First-principles data

DFT (r2SCAN) gives AuIF₆ [Immm, orthorhombic] a calculated minimum direct band gap of 1.766 eV. r2SCANh predicts that K₇Li₅Sb₄O₁₆ [P2, monoclinic] has a calculated minimum direct band gap of 3.926 eV. DD-PBE0 predicts that TlSrF₃ [Pm3̄m, cubic] has a calculated minimum direct band gap of 7.701 eV and a median energy of optical transitions of 12.45 eV. DFT-PBEsol predicts that ordered Mg₁.₅Zn₁.₅P₂ [P4̄3m, cubic] has a calculated minimum direct band gap of 0.772 eV. hybrid DFT (HSE06) gives Cs₄CdSc₂Cl₁₂ [R3̄m, rhombohedral] ([112̄0]–[11̄00] shear strain: +3.38%) a calculated minimum direct band gap of 4.993 eV, a ΔE vs. the undeformed cell of 1.230 meV atom⁻¹ and a σ_shear of 0.369 GPa. In the lab, unstrained CuNbO3 (C2/m) shows a smallest direct gap of 2.09 eV (powder, diffuse reflectance). mBJ predicts that CuNbO₃ [P2₁/c, monoclinic] (+1% (001) biaxial strain) has a calculated minimum direct band gap of 0.611 eV. HSE06+D3(BJ) gives ordered TiCl₁.₅Br₁.₅ [Amm2, orthorhombic] ((010)-plane biaxial strain: +3%, cell clamped out of plane) a calculated minimum direct band gap of 1.658 eV. GW (G0W0 from PBE) gives AlBN₂ [P4̄m2, tetragonal] (+3% (110) biaxial strain) a calculated minimum direct band gap of 4.549 eV. PBE0@PBE gives ordered Ga₀.₆₂₅Al₀.₃₇₅As [Cm, monoclinic] (at 8 GPa) a calculated minimum direct band gap of 2.532 eV. Experimentally, unstrained Cu2GeS3 (Cc) has a band gap of 1.65 eV (powder, 295 K, quantum-efficiency edge). hybrid DFT (HSE06) predicts that copper germanium sulfide (Cu₂GeS₃) [Imm2, orthorhombic] (+1.5% (001) biaxial strain) (remark: doubtful) has a calculated minimum direct band gap of 0.619 eV. TASK predicts that C20H12N4S4 [C2/c] (at 1 GPa) has a calculated minimum direct band gap of 1.494 eV. mBJ predicts that Sc₆AsN₅ [P31m, trigonal] (-0.5% (0001) biaxial strain) has a calculated minimum direct band gap of 2.458 eV. DSH predicts that CTe2 [Pbcn] (at 0.5 GPa) has a calculated minimum direct band gap of 1.564 eV. hybrid DFT (HSE06) predicts that PbSiO₄ [F4̄3m, cubic] (in the unit cell of SnSiO₄) has a calculated minimum direct band gap of 3.943 eV. Experiment gives unstrained Cu2CdGeS4 (orthorhombic, Pmn21) a band gap of 2.05 eV. DFT-PBEsol gives wurtzite-stannite copper cadmium germanium sulfide (+0.5% (010) biaxial strain) a calculated minimum direct band gap of 0.442 eV. hybrid DFT (HSE06) gives CaAlBSnO₆ [R3, rhombohedral] a calculated minimum direct band gap of 4.737 eV. DFT (r2SCAN) gives K4AuI2Cl [P-1] a calculated minimum direct band gap of 3.386 eV. DFT (LDA) gives C₁₄H₄I₆N₄ [P1̄, triclinic] a calculated minimum direct band gap of 1.195 eV. HSE12 predicts that AgBC4N4 [P-43m] has a calculated minimum direct band gap of 6.680 eV and a median energy of optical transitions of 10.36 eV. GW (G0W0 from r2SCAN) gives ordered CdSe₀.₇₅Te₀.₂₅ [R3m, rhombohedral] a calculated minimum direct band gap of 1.022 eV. HSE06+D3 predicts that InGa₂TeSe₂ [P3m1, trigonal] (-2% (0001) biaxial strain) has a calculated minimum direct band gap of 1.395 eV, a ΔE vs. the undeformed cell of 7.417 meV atom⁻¹ and a mean biaxial stress (tension positive) of -2.054 GPa. GW (G0W0 from r2SCAN) gives SeO3 [P-421c] a calculated minimum direct band gap of 5.517 eV. Experimentally, unstrained As2S3 (phase not stated) has a smallest direct gap of 2.9 eV (single crystal, optical absorption and reflectivity). GW (G0W0 from HSE06) predicts that orpiment (arsenic trisulfide) (-2.4% axial strain in the [001] direction) has a calculated minimum direct band gap of 3.312 eV. HSE12s predicts that sulfur (S) [P1̄, triclinic] (at 1.5 GPa) has a calculated minimum direct band gap of 3.176 eV. HSE06+D3 predicts that C₄H₇BrINS₂ [Cc, monoclinic] has a calculated minimum direct band gap of 3.668 eV. revM06 predicts that POF [P2₁, monoclinic] (+3.6% axial strain in the [001] direction) (remark: doubtful: the cell may not be fully relaxed) has a calculated minimum direct band gap of 7.430 eV. DFT (r2SCAN) predicts that LaGaH6 [R-3m] (remark: doubtful: the gap is so narrow that the bands may be crossed or inverted) has a calculated minimum direct band gap of 1.647 eV. DFT (LDA) gives KTlBiH [P3m1] a calculated minimum direct band gap of 0.165 eV. DSH predicts that SnSeO5 [C2/c] (at 6 GPa) has a calculated minimum direct band gap of 5.569 eV and a median energy of optical transitions of 13.14 eV. DFT (r2SCAN) predicts that SrHfTeO₆ [P312, trigonal] (in the unit cell of SrPtTeO₆) has a calculated minimum direct band gap of 3.975 eV. GW (G0W0 from r2SCAN) predicts that C₄H₅NO₄S [P1̄, triclinic] ((100)-plane biaxial strain: +2%, cell clamped out of plane) has a calculated minimum direct band gap of 6.807 eV. HSEsol gives BTe [Fmm2, orthorhombic] a calculated minimum direct band gap of 3.096 eV and a median energy of optical transitions of 5.526 eV.